{"formula": "Nb6NiGa", "sg": "Pm-3", "xc": "SevenNet-0 (machine-learned potential)", "average volume per atom [Å³ per atom]": 17.0}
{"formula": "orthorhombic IrTl2BiO8", "sg": "No. 65", "xc": "r2SCAN", "average volume per atom [Å³ per atom]": 13.7}
{"formula": "B1 InP", "case": "-0.5% biaxial strain in the (001) plane", "xc": "PBEsol", "average volume per atom [Å³ per atom]": 20.1, "observed": "unstrained InP (F-43m): volume = 25.27 Å³/atom (diffraction)"}
{"formula": "cubic TaMo15", "sg": "No. 221", "xc": "EAM (force field)", "average volume per atom [Å³ per atom]": 15.7}
{"formula": "SrMoPO2", "sg": "P4/mmm", "case": "at 4 GPa", "xc": "r2SCAN", "average volume per atom [Å³ per atom]": 15.3}
{"formula": "monoclinic Ag2HgPbS2Te2", "sg": "No. 5", "case": "-2% uniaxial strain along [010]", "xc": "MACE-MPA-0 (machine-learned potential)", "average volume per atom [Å³ per atom]": 30.6}
{"formula": "monoclinic NaTlIn2Cl4", "sg": "No. 10", "xc": "r2SCAN", "average volume per atom [Å³ per atom]": 30.1}
{"formula": "monoclinic Ba6Se4S", "sg": "No. 12", "case": "+1% biaxial strain in the (100) plane", "xc": "r2SCAN", "average volume per atom [Å³ per atom]": 39.7}
{"formula": "monoclinic HfTi2PdNi3P4", "sg": "No. 6", "case": "at 2 GPa", "xc": "PET-MAD-S 1.6 (machine-learned potential)", "average volume per atom [Å³ per atom]": 14.0}
{"formula": "tetragonal TaVNi12Ga2", "sg": "No. 139", "xc": "r2SCAN", "average volume per atom [Å³ per atom]": 11.3}
{"formula": "trigonal TaSi4C5", "sg": "No. 156", "xc": "r2SCAN", "average volume per atom [Å³ per atom]": 11.1}
{"formula": "monoclinic SnTiSSe3", "sg": "No. 6", "xc": "r2SCAN+rVV10", "average volume per atom [Å³ per atom]": 23.9}